PET-OMAD-S (machine-learned potential) predicts that ordered Sn<sub>0.75</sub>Si<sub>1.25</sub>GeC (P3m1, #156) has a bulk modulus of 97 GPa.
PBEsol+D3 gives InTe (P6<sub>3</sub>/mmc, #194) (remark: doubtful: the gap is so narrow that the bands may be inverted) an electron effective mass of 0.24 electron masses. Experiment gives InTe (tetragonal, I4/mcm) an electron mass of 0.09 m_e.
GGA-PBE predicts that MgPbSSe (R3m, #160) (-2.4% biaxial strain in the (11-20) plane) has a volume of 23.2 Å³ per atom.
r²SCAN gives CdSnSe<sub>2</sub> (P4mm, #99) a density of states within about 0.2 eV of the Fermi level of 0.140 states/eV per atom.
rigid-ion Morse (force field) predicts that TiO<sub>2</sub>-II has a volume of 10.4 Å³ per atom. In the lab, TiO2 (P42/mnm) shows a volume of 10.41 Å³/atom (diffraction).
r²SCAN gives MoReS2Se2 (P-6m2) a density of states within about 0.2 eV of the Fermi level of 0.339 states/eV per atom, a spin polarisation near the Fermi level of 55.22 % and a largest spin moment on one atom of 0.645 μB.
GGA-PBEsol gives Al<sub>6</sub>Sb<sub>5</sub>As (Pm, #6) a shortest distance from Al to its first shell of neighbours of 2.486 Å and a longest distance from Al to its first shell of neighbours of 2.700 Å.
r²SCAN gives ordered SrZr<sub>0.5</sub>Hf<sub>0.5</sub>O<sub>3</sub> (Fm-3m, #225) (remark: doubtful) a hole mass (harmonic mean over directions) of 1.261 m_e.
MACE-MPA-0 (machine-learned potential) gives HfTa<sub>2</sub>NbN<sub>4</sub> (P2/m, #10) a volume of 11.1 Å³ per atom.
MACE-MPA-0 (machine-learned potential) predicts that PbSn4S5 (I4/mmm) (-1% uniaxial strain along [110]) has a volume of 25.4 Å³ per atom.
HSE gives vacancy-ordered double perovskite Cs<sub>2</sub>PbCl<sub>6</sub> (at 3 GPa) a computed band gap of 2.12 eV.
vdW-DF-C09 predicts that cubic perovskite PbHfO<sub>3</sub> has an electron effective mass of 0.27 electron masses.
rVV10 gives NbWMo<sub>2</sub>S<sub>8</sub> (P-6m2, #187) a shear modulus (Hill average) of 32.61 GPa, a Young's modulus (Hill average) of 82.23 GPa, an elastic constant C11 of 198.8 GPa, an elastic constant C12 of 57.79 GPa, an elastic constant C13 of 12.44 GPa and an elastic constant C33 of 58.75 GPa.
GGA-PBEsol gives HfCo<sub>6</sub>Ge<sub>6</sub> (P6/mmm, #191) a volume of 12.7 Å³ per atom.
SevenNet-0 (machine-learned potential) predicts that HfZr2N3 (I4/mmm) has a volume of 12.1 Å³ per atom.
GGA-PBE gives A15 Ta<sub>3</sub>Si (Pm-3n, #223) (+3% uniaxial strain along [110]) a density of states within about 0.2 eV of the Fermi level of 1.068 states/eV per atom, an energy relative to the unstrained cell of 8.979 meV/atom and a uniaxial stress, positive in tension of 5.803 GPa.